Compound & Space group & System & Theory & Result & measured \\
\hline
NbMnB$_4$ & Pmmm & -1.5% uniaxial strain along [010] & PBEsol & lattice constant a 3.055 Å; lattice constant b 3.117 Å; lattice constant c 5.223 Å; density 6.378 g/cm³; mean distance to the nearest neighbour 1.919 Å; shortest distance from Mn to its first shell of neighbours 2.302 Å & - \\
CdSb & Pbca & -3% biaxial strain in the (010) plane & PBE & lattice constant a 6.399 Å; lattice constant b 8.659 Å; lattice constant c 8.458 Å; density 6.637 g/cm³; mean distance to the nearest neighbour 2.847 Å; shortest distance from Sb to its first shell of neighbours 2.847 Å & CdSb (Pbca): a = 6.471, b = 8.253, c = 8.526 Å (diffraction, on the paper's own axes); unstrained CdSb (orthorhombic, Pbca): density = 6.92 g/cm³ \\
MgGeO$_3$ & C2/m & - & PBEsol & lattice constant a 11.04 Å; lattice constant b 2.949 Å; lattice constant c 6.456 Å; density 4.747 g/cm³; mean distance to the nearest neighbour 1.869 Å; β of the conventional cell 105.3 ° & MgGeO3 (ilmenite, R-3): density = 4.97 g/cm³ \\
buetschliite (K$_2$CaC$_2$O$_6$) & - & -1.5% biaxial strain in the (0001) plane & PBE & lattice constant a 5.363 Å; lattice constant c 18.86 Å; density 2.526 g/cm³; mean distance to the nearest neighbour 1.673 Å; shortest distance from Ca to its first shell of neighbours 2.332 Å; longest distance from Ca to its first shell of neighbours 2.332 Å & unstrained K2CaC2O6 (buetschliite, R-3m): density = 2.61 g/cm³; unstrained K2CaC2O6 (R-3m): a = 5.382, c = 18.156 Å (diffraction) \\
NiAg2Cu4 & I4mm & at 16 GPa & PBEsol & lattice constant a 2.702 Å; lattice constant c 22.43 Å; density 10.72 g/cm³; mean distance to the nearest neighbour 2.439 Å; shortest distance from Ni to its first shell of neighbours 2.367 Å; longest distance from Ni to its first shell of neighbours 2.367 Å & - \\
TiTaSiGe & Pmm2 & +0.8% biaxial strain in the (010) plane & PBEsol & lattice constant a 3.542 Å; lattice constant b 7.553 Å; lattice constant c 4.671 Å; density 8.757 g/cm³; mean distance to the nearest neighbour 2.580 Å; shortest distance from Ta to its first shell of neighbours 2.563 Å & - \\
In2B4N3P3 & Amm2 & at 4 GPa & PBE+D3(BJ) & lattice constant a 6.110 Å; lattice constant b 3.165 Å; lattice constant c 17.05 Å; density 4.108 g/cm³; mean distance to the nearest neighbour 1.689 Å; shortest distance from In to its first shell of neighbours 1.970 Å & - \\
MoCrB$_8$ & C2/m & at 3 GPa & PBE & lattice constant a 7.441 Å; lattice constant b 2.898 Å; lattice constant c 7.419 Å; density 4.919 g/cm³; mean distance to the nearest neighbour 1.826 Å; shortest distance from Mo to its first shell of neighbours 2.171 Å & - \\